Formula & Space group & System & lab value & Theory & Remark & Calculated VBM–CBM gap [eV] \\
\hline
Ni$_{2}$SiZn & Fm$\bar{3}$m, #225 & - & - & DFT (r2SCAN) & - & 0.0 \\
Ca$_{2}$Li$_{3}$ & R$\bar{3}$m, #166 & - & - & DFT (r2SCAN) & - & 0.0 \\
La6Ga11TaO28 & C2 & - & - & hybrid DFT (HSE06) & - & 5.4 \\
InLuO$_{3}$ & P6$_{3}$cm, #185 & - & - & hybrid DFT (HSE06) & - & 3.4 \\
AsMgNa & P4/nmm, #129 & - & - & hybrid DFT (HSE06) & - & 1.8 \\
AgCdInS3 & Cm & - & - & DD-r²SCANH with spin-orbit coupling & - & 1.5 \\
AuBi$_{3}$O$_{6}$ & P2/m, #10 & - & - & hybrid DFT (HSE06) & - & 2.4 \\
Br$_{4}$I$_{3}$Ta$_{3}$Te & P3m1, #156 & - & - & DD-r²SCANH with spin-orbit coupling & - & 1.6 \\
InNbO$_{3}$ & R3m, #160 & - & - & DFT (r2SCAN) & - & 0.8 \\
SrPbO3 & P-1 & - & SrPbO3 (Pnma): band gap = 1.76 eV (optical) & hybrid DFT (HSE06) & - & 2.0 \\
PbSn$_{3}$Te$_{4}$ & R3m, #160 & without spin polarization & - & HSEsol & - & 0.3 \\
KLaNaNbO$_{5}$ & P4/nmm, #129 & - & - & hybrid DFT (HSE06) & - & 5.1 \\
Cd$_{4}$Se$_{6}$Si & Cc, #9 & - & band gap = 1.74 eV (single crystal, direct, photocurrent quantum yield spectra) & DD-r²SCANH with spin-orbit coupling & - & 2.1 \\
orthorhombic CaO$_{3}$Sn & - & - & band gap = 4.4 eV (powder, diffuse reflectance) & TASK & - & 4.0 \\
C$_{2}$ZnZr$_{4}$ & Cmcm, #63 & - & - & DFT (r2SCAN) & - & 0.0 \\
BiCuSb$_{14}$Te$_{24}$ & Cm, #8 & - & - & hybrid DFT (HSE06) & - & 0.0 \\
B$_{3}$InO$_{6}$ & Ibam, #72 & - & - & hybrid DFT (HSE06) & - & 4.2 \\
SrAu2Sn2 & P4/nmm & - & - & DFT (r2SCAN) & - & 0.0 \\
MnN$_{3}$Na$_{3}$Sr & R$\bar{3}$, #148 & - & - & hybrid DFT (HSE06) & - & 2.2 \\
CFNSSn & Pnma, #62 & - & - & evGW0 & - & 4.9 \\
Al$_{3}$Ta & R$\bar{3}$m, #166 & - & Al3Ta (I4/mmm): band gap = 0 eV (metallic, no gap) & DFT (r2SCAN) & - & 0.0 \\
Br$_{4}$RbTm & C2/c, #15 & - & - & r²SCAN+rVV10 & 4f levels left out & 4.7 \\
Ca$_{16}$O$_{32}$Si$_{7}$V & P1, #1 & - & - & DFT (r2SCAN) & - & 0.9 \\
HHf$_{3}$Sb$_{3}$ & Cmcm, #63 & without spin polarization & - & DFT (r2SCAN) & - & 0.0 \\
GeMg$_{2}$Se$_{4}$ & I$\bar{4}$, #82 & - & GeMg2Se4 (orthorhombic, Pnma): band gap = 2.02 eV (single crystal) & hybrid DFT (HSE06) & - & 2.6 \\
Ca5Ir3O12 & P-62m & - & - & DFT (r2SCAN) & - & 0.0 \\
C$_{2}$CaN$_{2}$S$_{2}$ & C2/c, #15 & - & - & hybrid DFT (HSE06) & - & 4.6 \\
Mg2GaSbO6 & R3 & - & - & DFT (r2SCAN) & - & 3.4 \\
Ba$_{3}$O$_{9}$Se$_{2}$ & P6$_{3}$/mmc, #194 & - & - & hybrid DFT (HSE06) & - & 4.1 \\
double perovskite ErMoO$_{6}$Sr$_{2}$ & - & - & - & r²SCAN+rVV10 & 4f levels left out & 0.0 \\
Mo$_{7}$SnW$_{24}$ & Fm$\bar{3}$m, #225 & - & - & DFT (r2SCAN) & - & 0.0 \\
ordered CuAlTe$_{1.5}$S$_{0.5}$ & C2, #5 & - & - & hybrid DFT (HSE06) & - & 2.1 \\